Simulation summary

| Crystal | Space group | System | experimental value | Theory | Remark | Result |
|---|---|---|---|---|---|---|
| YCd4SbO4 | P4/mmm, #123 | at 7.5 gigapascals | - | PBE | without LO-TO splitting | top zone-centre optical mode 462 cm-1 |
| SnGe5Te3Se3 | - | nanosheet | - | r2SCAN | doubtful | CBM depth below vacuum 3.43 eV |
| La2CoFeO6 | P4/mmm, #123 | - | - | LDA+U | - | electronic DOS in a window of about ±0.2 eV centered on the Fermi energy 0.217 states/eV per atom; DOS spin polarization near EF -26.27 %; maximum spin magnetic moment on a single atom 4.109 μB |
| Hf3VSSe7 | - | nanosheet | - | MACE-MPA-0 (machine-learned potential) | - | ΔHf -1.19 eV/atom |
| AuI | P42/ncm, #138 | (001)-plane biaxial strain: +3% | - | PBE+D3(BJ) | without LO-TO splitting | top zone-centre optical mode 200 cm-1 |
| PbSi5C6 | P3m1 | - | - | PET-OMat-S (machine-learned potential) | - | ΔHf 0.18 eV/atom |
| anatase HfO2 | - | - | HfO2 (monoclinic, P21/c): smallest direct gap 5.61 eV (powder, 300 K, diffuse reflectance) | PBE | - | computed lowest direct band-gap energy E_dir 4.604 eV |
| Mo3SnS5Se3 | P3m1, #156 | -2% [11-20] uniaxial strain | - | GFN1-xTB (tight binding) | doubtful: it relaxed to a cell whose proportions differ from the given one's by over 8% | mean atomic volume 18.0 Å³ per atom |